Task: estimate the DFT-PBE result for the (101̄0) surface of hexagonal iron monotelluride (No. 194) (film thickness 14.3 Å).
Answer: density of states within about 0.2 eV of the Fermi level 1.073 states/eV per atom, spin polarisation near the Fermi level -34.71 % and largest spin moment on one atom 2.385 μB

Q: What does DFT (LDA) give for a neutral O vacancy (site 4 of 6) in Ga3AlO6 (Cm) (30-atom cell, from the pure elements) (remark: doubtful: it includes the strain energy of another functional's geometry)?
A: The formation energy is 5.45 eV.

Q: What does DFT-PBEsol give for the (112̄0) surface of L11 CuNi (No. 166) (film thickness 6.3 Å)?
A: The density of states within about 0.2 eV of the Fermi level is 1.070 states/eV per atom, the spin polarisation near the Fermi level is -52.74 % and the largest spin moment on one atom is 0.537 μB.

Q: What does GFN1-xTB (tight binding) give for AlIn2Ga9N12 (P31m)?
A: The volume is 13.5 Å³ per atom.

Task: estimate the r2SCAN+D3(BJ) result for a Pb dopant on a Sn site in barium tin tetrafluoride (BaSnF₄) (No. 129) (site fraction 1/4) (remark: doubtful).
Answer: lattice constant c 10.70 Å

Q: What does DFT-PBEsol give for the (010) surface of CoFe₂ (No. 69) (film thickness 4.0 Å)?
A: The surface energy is 2.68 J/m².

Task: estimate the vdW-DF-C09 result for a neutral La-on-Hf antisite in KLaHf2O6 (I-42m) (40-atom cell) (remark: doubtful: the moment doesn't fit the electron count, so bands are partly filled on this k-mesh).
Answer: net spin moment of the cell 0.851 μB and largest spin moment on one atom 0.070 μB

Q: What does DFT-PBE give for a Zn dopant on an Al site (next to 6 Al, 2 Ni and 3 Pt) in Al₃NiPt (No. 8) (-0.5% biaxial strain in the (112̄0) plane, 1/18 doping)?
A: The density of states within about 0.4 eV of the Fermi level is 0.253 states/eV per atom.

Task: estimate the DFT-r2SCAN result for a Mn dopant on a Ti site (site 2 of 3) in Al₈WTi₃ (No. 38) (site fraction 1/9).
Answer: density of states within about 0.4 eV of the Fermi level 0.467 states/eV per atom, spin polarisation near the Fermi level 1.72 %, net spin moment of the cell 3.207 μB and largest spin moment on one atom 3.341 μB

Task: estimate the PET-MAD-S 1.6 (machine-learned potential) result for Al₂In₂NaK₃ (No. 115).
Answer: bulk modulus 23 GPa

Task: estimate the DFT-PBEsol result for alpha-lead difluoride (No. 62).
Answer: volume 15.7 Å³ per atom
As measured, it has a volume of 16.01 Å³/atom (diffraction).

Task: estimate the DFT-PBE result for MoN (P63/mmc).
Answer: density of states within about 0.2 eV of the Fermi level 0.377 states/eV per atom

Q: What does DFT-PBE give for a neutral Si vacancy (site 2 of 2) in HfZrSi2O8 (I-4) (60-atom cell)?
A: The calculated widest gap near the Fermi level is 3.414 eV and the calculated gap between filled and empty levels is 0.491 eV.

Q: What does revTPSS give for a Si dopant on a Sb site in In₄P₂AsSb (No. 111) (site fraction 1/4) (remark: doubtful: it includes the strain energy of another functional's geometry)?
A: The substitution energy is 0.99 eV.

Q: What does DFT-PBEsol give for a Zn dopant on a Si site in Pd₂GeSi (No. 11) (doped with 25% zinc)?
A: The density of states within about 0.4 eV of the Fermi level is 0.246 states/eV per atom.

Q: What does DFT-PBE give for Ga2AuBi3 (P6/mmm) (remark: doubtful: it includes the strain energy of another functional's geometry)?
A: The formation energy is 0.07 eV per atom.

Q: What does PET-MAD-S 1.6 (machine-learned potential) give for neutral Ga on the B site in GaCu₂BSe₄ (No. 82) (32-site supercell, all Δμ = 0 relative to the elemental phases)?
A: The formation energy is -1.19 eV.

Q: What does DFT-PBE give for germanium (Ge) (No. 194)?
A: The density of states within about 0.2 eV of the Fermi level is 0.463 states/eV per atom and the mean Fermi velocity is 12.02 10⁵ m/s.

Task: estimate the DFT-PBEsol result for Ti₂SnZrPb₂Sr₂O₁₂ (No. 107).
Answer: density 6.947 g/cm³, mean distance to the nearest neighbour 2.093 Å, lattice constant a 5.651 Å, lattice constant c 16.28 Å, mean distance from Zr to its 5 nearest neighbours 2.029 Å and mean distance from Sn to its 5 nearest neighbours 2.016 Å

Q: What does DFT-HSE06 give for the (0001) surface of trigonal Te (P3221) (10.0 Å film)?
A: The calculated band gap is 0.00 eV.
As measured, bulk Te (P3221) has a band gap of 0.33 eV.

Task: estimate the PBEsol+D3(BJ) result for the (010) surface of cotunnite-type calcium dihydride (No. 62) (film thickness 7.1 Å).
Answer: electron affinity 1.39 eV

Q: What does revTPSS give for the (112̄0) surface of CdMg₄S₅ (No. 160) (film thickness 6.1 Å)?
A: The calculated band gap is 2.89 eV.

Q: What does DFT (LDA) give for Sb₄SeSTe₄ (No. 6)?
A: The formation energy is -0.15 eV per atom.

Q: What does DFT-r2SCAN give for In2AlP2As (Cm)?
A: The shortest distance between two atoms is 2.360 Å.

Q: What does PBE+D3(BJ) give for a 2D form of Zn₂PBr (No. 156) (1 monolayer)?
A: The calculated band gap is 0.36 eV.

Q: What does PBE+D3 give for a 2D form of Bi₂Te₂Se (No. 166) (thickness of 2 layers)?
A: The electron affinity is 4.57 eV.

Q: What does DFT-PBEsol give for the (0001) surface of 2H-metallic silver (film thickness 9.6 Å) (remark: doubtful: it includes the strain energy of another functional's geometry)?
A: The surface energy is 0.97 J/m².
When Ag (Fm-3m) is measured, the mean surface energy is 1.14 J/m².

Task: estimate the DFT-PBEsol result for a neutral Li vacancy (next to 4 Li and 4 Rh) in GaRhLi₂ (No. 216) (simulation box of 32 atoms).
Answer: density of states within about 0.4 eV of the Fermi level 0.329 states/eV per atom

Q: What does DFT-PBEsol give for a neutral Hg vacancy in CsHgF3 (P4/mmm) (under -1.2% of biaxial strain in the (001) plane, 30-atom cell)?
A: The mean outward shift of the defect site's first shell of neighbours is 0.237 Å and the largest shift of a host atom is 0.300 Å.

Q: What does DFT-PBE give for the (110) surface of cadmium monoxide (CdO) (No. 216) (film thickness 5.5 Å)?
A: The electron affinity is 4.72 eV.

Task: estimate the PBE+D3 result for the (100) surface of theta-aluminium oxide (film thickness 5.8 Å).
Answer: electron affinity 2.66 eV
In experiments on Al2O3 (amorphous), the electron affinity is 3 eV.

Task: estimate the PW91 result for the (001) surface of rock salt titanium(III) nitride (film thickness 10.6 Å).
Answer: density of states within about 0.2 eV of the Fermi level 0.435 states/eV per atom